Calculated properties

In experiments on CuGaS2 (I-42d), the hole mass is 0.69 m_e (single crystal, Hall-effect analysis). chalcopyrite CuGaS2 (I-42d) was studied in a calculation of effective masses (r2SCAN on HSE06's structure, without spin-orbit coupling), where its minimum eigenvalue of the hole effective-mass tensor equals 0.75 m0, its maximum eigenvalue of the hole effective-mass tensor equals 1.16 m0, its energy separation between the highest and second-highest valence bands at the VBM k-point equals 0.14 eV, its minimum energy separation to the next conduction band for states near the CBM equals 1.10 eV and its closest approach in energy of the top valence band to the next lower band around the VBM equals 0.08 eV.

beta-Ga2Se3 (Cc, #9) was studied in a calculation of effective masses (r2SCAN on HSE06's structure, without spin-orbit coupling), where its minimum eigenvalue of the hole effective-mass tensor equals 0.32 m0, its maximum eigenvalue of the hole effective-mass tensor equals 4.99 m0, its energy separation between the highest and second-highest valence bands at the VBM k-point equals 0.23 eV, its minimum energy separation to the next conduction band for states near the CBM equals 0.54 eV, its closest approach in energy of the top valence band to the next lower band around the VBM equals 0.15 eV and its direction-averaged effective mass of electrons or holes, whichever is heavier (r2SCAN) equals 0.78 m0.

Within a calculation of effective masses (r2SCAN on HSE06's structure, without spin-orbit coupling), KLiO (P63/mmc) is found to have a minimum eigenvalue of the hole effective-mass tensor of 1.94 m0, a maximum eigenvalue of the hole effective-mass tensor of 8.46 m0, an energy separation between the highest and second-highest valence bands at the VBM k-point of 0.00 eV, a minimum energy separation to the next conduction band for states near the CBM of 1.87 eV and a closest approach in energy of the top valence band to the next lower band around the VBM of 0.00 eV.

Within a calculation of effective masses (r2SCAN on HSE06's structure, without spin-orbit coupling), Ba7HfO21Sn6 (R-3m, #166) is found to have a minimum eigenvalue of the hole effective-mass tensor of 2.08 m0, a maximum eigenvalue of the hole effective-mass tensor of 2.34 m0, an energy separation between the highest and second-highest valence bands at the VBM k-point of 0.00 eV, a minimum energy separation to the next conduction band for states near the CBM of 1.13 eV, a closest approach in energy of the top valence band to the next lower band around the VBM of 0.00 eV and a splitting between the spin-up and spin-down conduction band minima of 0.00 eV.

O2Te (P21/c, #14) was studied in a calculation of effective masses (r2SCAN on HSE06's structure, without spin-orbit coupling), where its minimum eigenvalue of the hole effective-mass tensor equals 0.799 m0, its maximum eigenvalue of the hole effective-mass tensor equals 3.062 m0 and its energy separation between the highest and second-highest valence bands at the VBM k-point equals 0.29 eV.

Within a calculation of effective masses (r2SCAN on HSE06's structure, without spin-orbit coupling), ordered ZnSe0.5S0.5 (P-4m2, #115) is found to have a minimum eigenvalue of the hole effective-mass tensor of 0.65 m0, a maximum eigenvalue of the hole effective-mass tensor of 0.76 m0, an energy separation between the highest and second-highest valence bands at the VBM k-point of 0.00 eV, a minimum vertical separation between the two lowest conduction bands near the CBM (r2SCAN) of 1.40 eV, a closest approach in energy of the top valence band to the next lower band around the VBM of 0.00 eV and a splitting between the spin-up and spin-down conduction band minima of 0.00 eV.

Within a calculation of effective masses (r2SCAN on HSE06's structure, without spin-orbit coupling), H3Rb2S3Tl (Cm, #8) is found to have a minimum eigenvalue of the hole effective-mass tensor of 0.43 m0, an energy separation between the highest and second-highest valence bands at the VBM k-point of 0.83 eV, a minimum energy separation to the next conduction band for states near the CBM of 1.08 eV and a closest approach in energy of the top valence band to the next lower band around the VBM of 0.72 eV.

CdPt3O6 (Cmmm) was studied in a calculation of effective masses (r2SCAN on HSE06's structure, without spin-orbit coupling), where its minimum eigenvalue of the hole effective-mass tensor equals 0.28 m0, its energy separation between the highest and second-highest valence bands at the VBM k-point equals 1.40 eV, its minimum energy separation to the next conduction band for states near the CBM equals 0.10 eV, its closest approach in energy of the top valence band to the next lower band around the VBM equals 1.08 eV and its direction-averaged effective mass of electrons or holes, whichever is heavier (r2SCAN) equals 2.82 m0.

GeMgN2 (I-42d, #122) was studied in a calculation of effective masses (r2SCAN on HSE06's structure, without spin-orbit coupling), where its minimum eigenvalue of the hole effective-mass tensor equals 0.88 m0, its maximum eigenvalue of the hole effective-mass tensor equals 1.39 m0, its energy separation between the highest and second-highest valence bands at the VBM k-point equals 0.16 eV, its minimum energy separation to the next conduction band for states near the CBM equals 0.67 eV and its closest approach in energy of the top valence band to the next lower band around the VBM equals 0.08 eV.

Within a calculation of effective masses (r2SCAN on HSE06's structure, without spin-orbit coupling), CaCN2 (R-3m) is found to have a minimum eigenvalue of the hole effective-mass tensor of 0.60 m0, a maximum eigenvalue of the hole effective-mass tensor of 1.72 m0, an energy separation between the highest and second-highest valence bands at the VBM k-point of 0.00 eV, a minimum energy separation to the next conduction band for states near the CBM of 2.46 eV and a closest approach in energy of the top valence band to the next lower band around the VBM of 0.00 eV.

Within a calculation of effective masses (r2SCAN on HSE06+D3's structure, without spin-orbit coupling), Cl4NbORb (C2, #5) is found to have a minimum eigenvalue of the hole effective-mass tensor of 1.81 m0, a maximum eigenvalue of the hole effective-mass tensor of 9.54 m0, an energy separation between the highest and second-highest valence bands at the VBM k-point of 0.12 eV, a minimum energy separation to the next conduction band for states near the CBM of 0.71 eV and a closest approach in energy of the top valence band to the next lower band around the VBM of 0.01 eV.

HfSe2 (P-3m1, #164) was studied in a calculation of effective masses (r2SCAN on HSE06+D3's structure, without spin-orbit coupling), where its minimum eigenvalue of the hole effective-mass tensor equals 0.17 m0, its maximum eigenvalue of the hole effective-mass tensor equals 1.56 m0, its energy separation between the highest and second-highest valence bands at the VBM k-point equals 0.16 eV, its minimum energy separation to the next conduction band for states near the CBM equals 2.77 eV and its closest approach in energy of the top valence band to the next lower band around the VBM equals 0.08 eV.

antiperovskite Mg3AsN (Pm-3m) was studied in a calculation of effective masses (r2SCAN on HSE06's structure, without spin-orbit coupling), where its minimum eigenvalue of the hole effective-mass tensor equals 0.60 m0, its maximum eigenvalue of the hole effective-mass tensor equals 0.60 m0, its energy separation between the highest and second-highest valence bands at the VBM k-point equals 0.00 eV, its minimum energy separation to the next conduction band for states near the CBM equals 0.00 eV, its closest approach in energy of the top valence band to the next lower band around the VBM equals 0.00 eV and its direction-averaged effective mass of electrons or holes, whichever is heavier (r2SCAN) equals 0.60 m0.

Within a calculation of effective masses (r2SCAN on HSE06's structure, without spin-orbit coupling), K2O2Zn (Ibam, #72) is found to have a minimum eigenvalue of the hole effective-mass tensor of 3.12 m0, a maximum eigenvalue of the hole effective-mass tensor of 11.67 m0, an energy separation between the highest and second-highest valence bands at the VBM k-point of 0.23 eV, a minimum energy separation to the next conduction band for states near the CBM of 3.28 eV and a closest approach in energy of the top valence band to the next lower band around the VBM of 0.12 eV.

Within a calculation of effective masses (r2SCAN on HSE06+D3's structure, without spin-orbit coupling), Cu9Ga13S24 (P-4, #81) is found to have a minimum eigenvalue of the hole effective-mass tensor of 0.84 m0, an energy separation between the highest and second-highest valence bands at the VBM k-point of 0.00 eV, a minimum energy separation to the next conduction band for states near the CBM of 0.19 eV, a closest approach in energy of the top valence band to the next lower band around the VBM of 0.00 eV, a splitting between the spin-up and spin-down conduction band minima of 0.00 eV and an abs(E_v↑ − E_v↓) of 0.00 eV.

beta-O3Te was studied in a calculation of effective masses (r2SCAN on HSE06's structure, without spin-orbit coupling), where its minimum eigenvalue of the hole effective-mass tensor equals 2.58 m0, its maximum eigenvalue of the hole effective-mass tensor equals 4.51 m0, its energy separation between the highest and second-highest valence bands at the VBM k-point equals 0.07 eV, its minimum energy separation to the next conduction band for states near the CBM equals 5.00 eV and its closest approach in energy of the top valence band to the next lower band around the VBM equals 0.00 eV.

Lu2O7Si2 (C2/m, #12) was studied in a calculation of effective masses (r2SCAN on HSE06's structure, without spin-orbit coupling), where its minimum eigenvalue of the hole effective-mass tensor equals 2.18 m0, its maximum eigenvalue of the hole effective-mass tensor equals 6.44 m0, its energy separation between the highest and second-highest valence bands at the VBM k-point equals 0.25 eV, its minimum energy separation to the next conduction band for states near the CBM equals 1.48 eV and its closest approach in energy of the top valence band to the next lower band around the VBM equals 0.08 eV.

GaGeMgN3 (P21, #4) was studied in a calculation of effective masses (r2SCAN on HSE06's structure, without spin-orbit coupling), where its minimum eigenvalue of the hole effective-mass tensor equals 0.40 m0, its maximum eigenvalue of the hole effective-mass tensor equals 3.08 m0, its energy separation between the highest and second-highest valence bands at the VBM k-point equals 0.16 eV, its minimum energy separation to the next conduction band for states near the CBM equals 2.29 eV and its closest approach in energy of the top valence band to the next lower band around the VBM equals 0.07 eV.

Within a calculation of effective masses (r2SCAN on HSE06's structure, without spin-orbit coupling), InPSZn (Pmn21, #31) is found to have a minimum eigenvalue of the hole effective-mass tensor of 0.17 m0, a maximum eigenvalue of the hole effective-mass tensor of 15.46 m0, an energy separation between the highest and second-highest valence bands at the VBM k-point of 0.95 eV, a minimum energy separation to the next conduction band for states near the CBM of 0.85 eV, a closest approach in energy of the top valence band to the next lower band around the VBM of 0.25 eV and a direction-averaged effective mass of electrons or holes, whichever is heavier (r2SCAN) of 0.42 m0.

Within a calculation of effective masses (r2SCAN on HSE06's structure, without spin-orbit coupling), wurtzite BeS is found to have a minimum eigenvalue of the hole effective-mass tensor of 0.84 m0, a maximum eigenvalue of the hole effective-mass tensor of 1.35 m0, an energy separation between the highest and second-highest valence bands at the VBM k-point of 0.00 eV, a minimum vertical separation between the two lowest conduction bands near the CBM (r2SCAN) of 4.19 eV and a closest approach in energy of the top valence band to the next lower band around the VBM of 0.00 eV.

Within a calculation of effective masses (r2SCAN on HSE06's structure, without spin-orbit coupling), O3PbTe (R3m, #160) is found to have a minimum eigenvalue of the hole effective-mass tensor of 0.33 m0, a maximum eigenvalue of the hole effective-mass tensor of 0.59 m0, an energy separation between the highest and second-highest valence bands at the VBM k-point of 1.92 eV, a minimum energy separation to the next conduction band for states near the CBM of 0.34 eV and a closest approach in energy of the top valence band to the next lower band around the VBM of 1.83 eV.

Within r2SCAN+D4, Ge2Te3I4 (P-3m1) is found to have a minimum eigenvalue of the hole effective-mass tensor of 0.59 m0, an energy separation between the highest and second-highest valence bands at the VBM k-point of 0.61 eV and a mean conduction-band effective mass parallel to the layers of 0.16 m0.

Within a calculation of effective masses (r2SCAN on HSE06's structure, without spin-orbit coupling), LiNaSe2Zn (P3m1, #156) is found to have a minimum eigenvalue of the hole effective-mass tensor of 1.09 m0, a maximum eigenvalue of the hole effective-mass tensor of 5.22 m0, an energy separation between the highest and second-highest valence bands at the VBM k-point of 0.00 eV, a minimum energy separation to the next conduction band for states near the CBM of 2.99 eV, a closest approach in energy of the top valence band to the next lower band around the VBM of 0.00 eV and a direction-averaged effective mass of electrons or holes, whichever is heavier (r2SCAN) of 1.48 m0.

calcite-type CO3Zn was studied in a calculation of effective masses (r2SCAN on HSE06's structure, without spin-orbit coupling), where its minimum eigenvalue of the hole effective-mass tensor equals 1.47 m0, its maximum eigenvalue of the hole effective-mass tensor equals 3.74 m0, its energy separation between the highest and second-highest valence bands at the VBM k-point equals 0.93 eV, its minimum vertical separation between the two lowest conduction bands near the CBM (r2SCAN) equals 0.18 eV, its closest approach in energy of the top valence band to the next lower band around the VBM equals 0.32 eV and its splitting between the spin-up and spin-down conduction band minima equals 0.00 eV.